Computed values

1. In₄AsSb₃ (R3m, rhombohedral): HSE06 V/N 33.4 Å³/atom
2. Al₂B₃P₄Sb (R3m, rhombohedral): r2SCAN V/N 16.5 Å³/atom
3. Sn₆AuNi₅ (R3̄, rhombohedral), at 4 gigapascals: PET-OMat-S (machine-learned potential) V/N 17.8 Å³/atom
4. V2Sn (I4/mmm), -2% biaxial strain in the (100) plane: r2SCAN V/N 15.4 Å³/atom
5. wurtzite ZnS (P63mc), -2.4% uniaxial strain along [11-20]: PET-OMAD-S (machine-learned potential) V/N 19.0 Å³/atom; vs measured: unstrained ZnS (P63mc): volume 19.81 Å³/atom (diffraction)
6. TlRb₄F₅ (I4, tetragonal): r2SCAN+D4 V/N 22.1 Å³/atom
7. Cu₃Zr₂Si (R3̄m, rhombohedral): PBEsol V/N 14.6 Å³/atom
8. ZrSi₂CGe₂ (Imm2, orthorhombic): HISS V/N 18.6 Å³/atom
9. CuAu₅ (P4/mmm, tetragonal): HSE06 V/N 16.7 Å³/atom
10. BaSr₄S₅ (I4/mmm, tetragonal): SevenNet-l3i5+D3(BJ) (machine-learned potential) V/N 28.1 Å³/atom
11. SnGe₃C₂ (Cm, monoclinic), at 8 gigapascals: HSE12s V/N 15.2 Å³/atom
12. yavapaiite-type ZrBaP₂O₈: r2SCAN V/N 15.0 Å³/atom
13. AuMg₃Ca₂ (R3̄m, rhombohedral): WC V/N 24.5 Å³/atom
14. gray elemental selenium: rVV10 V/N 26.8 Å³/atom; vs measured: volume 26.10 Å³/atom (diffraction)
15. zirconium(IV) oxide (Pca2₁, orthorhombic), +1% biaxial strain parallel to (010): PBEsol V/N 11.4 Å³/atom; vs measured: unstrained ZrO2 (Pca21): volume 11.28 Å³/atom (diffraction)
16. AuCrZr₂ (Fm3̄m, cubic): HSE12s (remark: doubtful: a missing or small moment may come from starting with too little spin, or none) V/N 18.4 Å³/atom